Calculated properties

Q: What does r2SCAN+rVV10 give for LuSc$_2$O$_3$Cl$_3$ (space group Pmmn)?
A: The bulk elastic modulus is 37 GPa.

Q: What does r2SCAN+rVV10 give for (ClO$_2$)BF$_4$ (space group Cc)?
A: The ρ is 2.57 g/cc, the ΔE vs. competing phases is -36 meV per atom and the cohesive energy (E$_{coh}$) is 3.82 eV per atom.

Q: What does r2SCAN+rVV10 fit to orders give for Mn$_2$FeSbO$_6$ (space group R3) (transition: Curie)?
A: The Weiss temperature θ from a fit to spin-configuration energies is -1021 K and the spin-wave bandwidth from exchange constants fitted to magnetic orderings is 126 meV.
In the lab, Mn2FeSbO6 (P21/c) shows a Curie-Weiss temperature of -180 K (roughly, fitted between 300 and 500 K, from the magnetic susceptibility, on a polycrystal).

Task: estimate the r2SCAN result for Y$_3$Zn$_3$N$_5$ (space group R3m).
Answer: ρ 6.12 g/cc, ΔE vs. competing phases 1 meV per atom and cohesive energy (E$_{coh}$) 4.81 eV per atom

Q: What does r2SCAN with spin-orbit coupling give for bismuth tellurium iodide (space group P3m1)?
A: The r²SCAN spin-splitting energy ΔE at the VBM is 219 meV, the Rashba spin-orbit coupling strength at the top of the valence band in r2SCAN is 2.56 eV Å, the fraction of the valence-band-edge spin texture along a single axis (r2SCAN) is 50 %, the overall proportion of VBM spin polarization along one axis from r2SCAN is 50 % and the conduction-band-edge spin splitting calculated with r²SCAN is 299 meV.

Task: estimate the r2SCAN+rVV10 result for Rh$_2$GeTe$_2$ (space group P$\bar{3}$m1).
Answer: heat of formation -0.33 eV per atom

Q: What does HSE06 give for CsTlO$_2$ (space group R$\bar{3}$m)?
A: The computed direct band gap is 2.36 eV.

Q: What does r2SCAN+rVV10 give for rhombohedral graphite (carbon) (space group R$\bar{3}$m)?
A: The ρ is 2.28 g/cc, the ΔE vs. competing phases is 0 meV per atom, the cohesive energy (E$_{coh}$) is 7.71 eV per atom and the density of states at the Fermi energy is 0.00 per eV per atom.
Experimentally, C (graphite, P63/mmc) has a density of 2.3 g/cm³ (HOPG). Experimentally, C (phase not stated) has a cohesive energy of 170 kcal/mol, or 7.37 eV per atom (heat of sublimation).

Task: estimate the r2SCANh result for MgP4 (space group P21/c).
Answer: computed E$_g$ 1.24 eV

Task: estimate the r2SCAN+rVV10 result for KZnBi (space group P6$_3$/mmc).
Answer: ρ 5.32 g/cc, ΔE vs. competing phases -29 meV per atom, cohesive energy (E$_{coh}$) 2.08 eV per atom and density of states at the Fermi energy 0.01 per eV per atom

Q: What does r2SCAN give for LuIrZnGe (space group F-43m)?
A: The ρ is 12.57 g/cc, the ΔE vs. competing phases is 423 meV per atom, the cohesive energy (E$_{coh}$) is 4.56 eV per atom and the density of states at the Fermi energy is 0.35 per eV per atom.

Q: What does r2SCAN give for CeTh (space group P4/nmm) (no spin)?
A: The ρ is 10.58 g/cc, the cohesive energy (E$_{coh}$) is 4.93 eV per atom and the density of states at the Fermi energy is 1.786 per eV per atom.

Q: What does PBE give for ScGaO$_3$ (space group R3c)?
A: The ρ is 4.93 g/cc, the ΔE vs. competing phases is 62 meV per atom and the cohesive energy (E$_{coh}$) is 5.85 eV per atom.

Task: estimate the r2SCAN+D4 result for As4Se3 (space group Pnma).
Answer: ρ 4.26 g/cc and ΔE vs. competing phases 23 meV per atom

Task: estimate the PBE result for Y3CoAl3Si2 (space group P-62m).
Answer: heat of formation -0.72 eV per atom

Task: estimate the r2SCAN result for Ba$_3$EuO$_3$Cl$_3$ (space group R3).
Answer: computed E$_g$ 0.59 eV

Task: estimate the r2SCAN+U result for Fe$_5$Sc$_3$O$_{12}$ (space group Ia$\bar{3}$d).
Answer: computed E$_g$ 1.97 eV

Q: What does PBE give for NiMo$_3$Te$_4$ (space group P$\bar{1}$)?
A: The ρ is 7.66 g/cc, the ΔE vs. competing phases is 13 meV per atom, the cohesive energy (E$_{coh}$) is 4.39 eV per atom and the density of states at the Fermi energy is 0.53 per eV per atom.

Q: What does optB86b-vdW give for HoLuO$_3$ (space group R32)?
A: The heat of formation is -3.72 eV per atom.

Q: What does r2SCAN give for quartz-type boron arsenate (space group P3$_1$21)?
A: The volume is 10.3 Å^3/atom.
In the lab, it shows a volume of 10.25 Å³/atom (diffraction).

Q: What does r2SCAN give for AgMn$_2$FeS$_4$ (space group I$\bar{4}$2m)?
A: The largest local moment is 4.08 μB, the magnetization is 0.35 T and the energy of the lowest non-ferromagnetic order relative to the ferromagnetic state is -331 meV per magnetic atom.

Q: What does r2SCAN give for Lu2HfH2O4 (space group P-3m1)?
A: The volume is 11.4 Å^3/atom.

Q: What does r2SCAN+U give for LiNi$_2$MnO$_4$ (space group I4/mcm)?
A: The heat of formation is -1.64 eV per atom.

Task: estimate the r2SCAN result for fcc calcium metal (space group Fm$\bar{3}$m).
Answer: net magnetization 0.00 Bohr magnetons per atom